formula; symmetry; system; method; calculated band gap [eV]; lab value
Mg3S2Se; P-3m1; (11-20) plane strained biaxially by +2%; GLLB-SC; 3.93; -
CdZn3Te4; P3m1; -; GGA-PBEsol; 0.67; -
PbHg3Se2Te2; Cm; -; GGA-PBE; 0.30; -
WMoTe4; -; free-standing 2D crystal, both in-plane lattice constants changed by +2%; GGA-PBEsol; 0.99; -
TiPdZn2; Fm-3m; uniaxial [110] strain of +2.4%; AM05; 0.00; -
ZrPtS4; P2/m; -; GW (G₀W₀@PBE); 1.26; -
GaBAsSb; R3m; 7.5 GPa; DFT-LDA; 0.00; -
InGa3S4; P3m1; -; HSE06@PBE; 2.07; -
CdZn3S2Se2; P3m1; -; HSE; 2.27; -
Nb2TiVO8; Cm; -2.4% biaxial strain in the (001) plane, other dimensions held; GGA-PBEsol; 0.00; -
sodium bismuth titanate (NaBiTi2O6); P4mm; (001) plane strained biaxially by +1.5%; PW91; 2.29; unstrained Bi0.5Na0.5TiO3 (rhombohedral perovskite, R3c): band gap 3.3 eV
Al3InP4; P-43m; (001) plane strained biaxially by -0.5%; B3LYP; 3.11; -
Ge3Si3N8; C2; under biaxial strain of +4.5% in the (100) plane, other dimensions fixed; GGA-PBEsol; 2.04; -
alpha-gallium phosphate; P3121; -; r²SCAN; 5.61; band gap 7.1 eV
tantalum pentoxide (Ta2O5); I4/mmm; 10 GPa; HSE06@PBE; 3.68; Ta2O5 (phase not stated) at ambient pressure: band gap 4.0 eV
PtPd2NiSi4; Pm; (001) plane strained biaxially by +1%; r²SCAN; 0.00; -
Ga2NAs; R3m; +2.25% shear strain between [11-20] and [0001]; GGA-PBEsol; 0.00; -
Nb2WMoSe8; Pmm2; -2.25% uniaxial strain along [001]; PBE+D3(BJ); 0.00; -
Si5C4Ge; R3m; 8 GPa; GGA-PBEsol; 0.00; -
K2Te3; Pnma; -; GGA-PBE; 0.70; -
ZrAgZnC2; I-4m2; (001) plane strained biaxially by -0.8%; revPBE; 0.00; -
Zn2SeTe; P3m1; -; GGA-PBE; 0.68; ZnSe0.5Te0.5 (alloy, F-43m): band gap 2.12 eV
LuBiSc2O6; P4/mmm; -; GGA-PBE; 1.37; -
Re2Cr; P-3m1; under biaxial strain of +2.4% in the (10-10) plane, other dimensions fixed; DFT-LDA; 0.00; -
Si2CN4; Aea2; (001) plane strained biaxially by +1.2%; PBE0@PBE; 6.48; -
Sn2Zn3O5; Imm2; -; HSE; 2.38; -
ZrTiSe4; P2/m; (100) plane strained biaxially by -3%; PBE+D3(BJ); 0.00; -
HfZrCl8; P2; -; HSE06@PBE; 5.23; -
MgCd3S2Se2; P3m1; -; HSE06@PBE; 1.77; -
HgIn; R-3m; (0001) plane strained biaxially by +1.2%; GGA-PBEsol; 0.00; unstrained HgIn (R-3m): band gap 0 eV (a metal, no gap)
Bi3Sb2Te5; R-3m; uniaxial [0001] strain of +1%; GGA-PBEsol; 0.00; -
LiCo2S2O2; Cm; +2.4% biaxial strain in the (001) plane; LAK; 0.00; -